Calculations on Na₂InAlS₄ [I4̄, #82] with r2SCAN+rVV10 yield a shear modulus of 10 GPa and a Young's modulus of 28 GPa.
With RPBE, we obtain for a Ca₃IrO₆(011̄2) slab [R3̄, #148] an adsorption energy of H by RPBE of -1.18 eV.
With HSE06+MBD-FI (on r2SCAN+rVV10's structures), we obtain for CuSbTe [C2/m, #12] (scheme: MBD-FI, parts: layers) an exfoliation energy in HSE06+MBD-FI of 20.4 meV/Å².
With DD-r2SCANH with spin-orbit coupling, we obtain for AgZnGaTe₃ [I4̄2d, #122] a computed band gap of 1.27 eV.
With a hybrid's calculation of manganese's light (HSE06 ΔSCF on r2SCAN+U's structure, scaled to measurement), we obtain for TlMgCl₃ [Pnma, #62] an energy of Mn²⁺'s emission of 2.114 eV.
Calculations on a Sc₃Pt₅(213̄1) slab [P6̄2m, #189] with r2SCAN yield a surface energy of 1.62 J/m².
With r2SCAN+rVV10, we obtain for BaIn2Bi [Cmcm] a net moment of 0.00 μB per atom.
With r2SCAN, we obtain for a Pb₄Zr₃TiO₁₂(001) slab [I4mm, #107] (remark: may be polar) a surface energy of 1.98 J/m².
With TASK, we obtain for high-temperature clinoenstatite (MgSiO₃) a computed excess of the least direct gap over the band gap in TASK of 0.15 eV.
With HSE06, we obtain for Ca₃SnF₂ [Cmcm, #63] a volume of 23.1 Å³ per atom.
Calculations on Fe₅Co₄Ge [R3̄m, #166] with r2SCAN yield a largest atomic moment of 2.98 μB, a magnetisation of 2.04 T, a size of the spin polarisation at Fermi level of 46 % and a lead of parallel spins over the best other order of 51 meV per magnetic atom.
With r2SCAN, we obtain for Ti₂NbMo₂ [R3̄m, #166] a density of 7.69 g/cm³, an energy above competing phases of -1 meV/atom, a cohesive energy of 5.52 eV/atom and a states at Fermi level of 1.07 per eV per atom.
Calculations on CsNaTe [P4/nmm] with HSE06 yield a computed least direct gap of 2.99 eV.
With r2SCAN, we obtain for Rh₂HfSn [I4/mmm, #139] a volume of 16.7 Å³ per atom.
With PBEsol, we obtain for Tb2Ni2Zn [Immm] (remark: 4f moments left out) a net moment of 0.00 μB per atom.
With r2SCAN, we obtain for Sr3Al2O6 [R-3] an electronic permittivity by r2SCAN of 3.02.